Simulation summary

PBEsol run on gallium aluminum nitride (GaAlN2) (P3m1, no. 156) finished: volume = 11 Å³ per atom
PBEsol run on intermetallic MgNd (P4/mmm, no. 123), under biaxial strain of +1% in the (001) plane (remark: doubtful: the cell may not be fully relaxed) finished: volume = 29 Å³ per atom; vs experiment: unstrained MgNd (Pm-3m): volume = 29.23 Å³/atom (diffraction)
PET-OMat-S (machine-learned potential) run on hafnium platinum silicide (HfPtSi4) (Amm2, no. 38), 4 GPa finished: volume = 15 Å³ per atom
PBEsol run on intermetallic AgCuCoSn (F-43m, no. 216), 10 GPa finished: volume = 14 Å³ per atom
PBE run on PtNi2TeO6 (R3, no. 146), -0.8% [11-20] uniaxial strain finished: volume = 12 Å³ per atom
MACE-MPA-0 (machine-learned potential) run on In4AlP2Sb3 (R3m, no. 160) finished: volume = 31 Å³ per atom
PBEsol run on Co3GeSi2 (Cmmm, no. 65), under biaxial strain of +1% in the (010) plane finished: volume = 11 Å³ per atom
SevenNet-0 (machine-learned potential) run on Pd4GeSi3 (Pmc2_1, no. 26) (remark: doubtful: it relaxed to a cell whose proportions differ from the given one's by over 8%) finished: volume = 15 Å³ per atom
PBE run on intermetallic PtNiCu2 (C2/m, no. 12), under biaxial strain of +3% in the (010) plane finished: volume = 13 Å³ per atom
PBE run on barium strontium hafnium oxide (BaSrHf2O6) (Fm-3m, no. 225) finished: volume = 15 Å³ per atom
PBEsol run on rutile SnO2 (P4_2/mnm, no. 136), 12 GPa finished: volume = 12 Å³ per atom; vs experiment: SnO2 (P42/mnm) at ambient pressure: volume = 11.92 Å³/atom (diffraction)
GFN1-xTB (tight binding) run on tin sulfide (Sn6S) (P-31c, no. 163), under biaxial strain of +1% in the (0001) plane finished: volume = 20 Å³ per atom